cubic Li₂InSn [Fm-3m], pressure: 2 GPa / r²SCAN / computed energy gap 0.00 eV
rhombohedral ordered PbS₀.₅Se₀.₅ [R-3m] / GGA-PBEsol / computed energy gap 0.16 eV [measured: PbS0.5Se0.5 (alloy, Fm-3m): band gap = 0.33 eV (300 K)]
W3MoS8 [P-6m2], +1.2% uniaxial strain along [0001] / PBE+D3(BJ) / frequency of the lowest Γ-point optical mode (negative values denote imaginary frequencies) 18.88 cm⁻¹ / orientationally averaged electronic relative permittivity ε_r,∞ 11.69
PbSb2Te4, sheet / GGA-PBE / electron affinity χ 4.39 eV
rhombohedral Zn₂HfSnO₆ [R3] / HSE06@PBE / computed energy gap 4.57 eV
tetragonal FeNi₂ [I4/mmm] / SevenNet-l3i5 (machine-learned potential) / Voigt–Reuss–Hill shear modulus 61.31 GPa / Young's modulus (Voigt–Reuss–Hill average) 168.4 GPa / C11 278.0 GPa / C12 154.6 GPa / C13 223.6 GPa / C33 294.8 GPa
hexagonal HfRuSi [P-62m] / GGA-PBEsol / formation energy per atom -0.97 eV/atom
cubic Zr₄CN₃ [Pm-3m], ε_biax = -4.5% in the (001) plane / rSCAN / computed energy gap 0.00 eV
tetragonal B₂PN [P-4m2] / PBE+D3 / electron effective mass m* 0.30 m_0
Na2VO3 [Pnma] / PBE+U / net magnetic moment μ 0.17 μB/atom
LaLi [Pm-3m] / GGA-PBEsol / density of states within about 0.2 eV of the Fermi energy 1.583 states/eV per atom / average Fermi velocity 3.594 10⁵ m/s
rhombohedral Lu₄Ti₃O₁₂ [R-3], pressure: 8 GPa / r²SCAN / harmonic average of the effective mass of holes over crystal directions 0.945 m_0